Computed values

Formula; Symmetry; System; Functional; Remark; Result; experiment
AuAlS2; P2/c; -; DFT-PBEsol; -; "direction-averaged hole mass mh (harmonic mean) 0.331 m_0; VRH shear modulus G 36.38 GPa; Young's modulus (Voigt–Reuss–Hill average) 95.57 GPa; VRH Poisson's ratio 0.313; longitudinal sound velocity vl (polycrystalline) 4.541 km/s"; -
Au5Sn; C2; -; r²SCAN+SOC; doubtful: it includes the strain energy of another functional's geometry; E_form 0.00 eV per atom; Au5Sn (ζ′, hcp, R32): formation enthalpy -34.8 kJ/mol, or -0.0601 eV/atom
NbW3; Immm; -; LAK; -; "DOS near EF (about ±0.2 eV) 0.341 states/eV per atom; average vF 8.150 10⁵ m/s"; -
FeAlGe; P4/nmm; -; hybrid DFT (HSE06); -; V/N 14.0 Å³ per atom; -
NaRbS2Zn; No. 15; -; r²SCAN+D3(BJ); doubtful: it includes the strain energy of another functional's geometry; E_form -1.27 eV per atom; -
Cu3Ti; No. 221; -; hybrid DFT (HSE06); -; magnetic moment 0.61 Bohr magnetons per atom; -
gallium phosphide; No. 136; -; GFN1-xTB (tight binding); -; V/N 23.7 Å³ per atom; GaP (F-43m): volume 20.24 Å³/atom (diffraction)
CSi3; No. 187; under biaxial strain of +0.75% in the (0001) plane; DFT (r2SCAN); -; "DOS near EF (about ±0.2 eV) 0.121 states/eV per atom; ΔE vs. the undeformed cell 1.285 meV per atom; mean in-plane stress (negative in compression) 1.951 GPa"; -